Calculated properties

C3 Ge1 Sn1 in R3m by r2SCAN → cell volume per atom 12.6 Å3/atom
cubic perovskite CsHgF3 in Pm-3m by PET-MAD-S 1.6 (machine-learned potential) → cell volume per atom 19.3 Å3/atom; vs measured: volume = 19.09 Å³/atom (diffraction)
B2 CoAl in Pm-3m, -1% biaxial strain in the (001) plane by EAM (force field) → total energy per atom referenced to zero strain 0.175 meV per atom, average in-plane stress (tensile positive) -0.006 GPa
As1 Nb4 P3 in C2 by LDA → length of lattice vector a 4.718 angstrom, b-axis lattice constant 11.31 angstrom, lattice constant c 4.718 angstrom, crystallographic density D_x 7.116 g/cm^3, mean nearest-neighbour distance 2.515 angstrom, conventional unit-cell parameter β 90.40 degrees
O4 Si1 Sn1 in Cmmm, +2.4% biaxial strain in the (001) plane by PBEsol (remark: without LO-TO splitting) → maximum zone-center phonon frequency (no LO-TO splitting) 781 cm⁻¹
Mo1 Si4 Ti2 Zr1 in C2/m by MACE-MPA-0 (machine-learned potential) → Voigt–Reuss–Hill shear modulus 57.02 GPa, Young's modulus E in the Hill approximation 150.6 GPa, ν_H 0.320, longitudinal sound speed in the polycrystalline material 6.475 km s⁻¹, polycrystalline shear wave velocity 3.330 km s⁻¹, θ_D from the mean sound velocity 441.0 K
Co1 Cu4 Ni2 Pt1 in P4mm by PET-OMat-S (machine-learned potential) → E_form 0.07 eV atom⁻¹
EuNd2Zn11 in Immm by PBE+U → E_form -0.31 eV atom⁻¹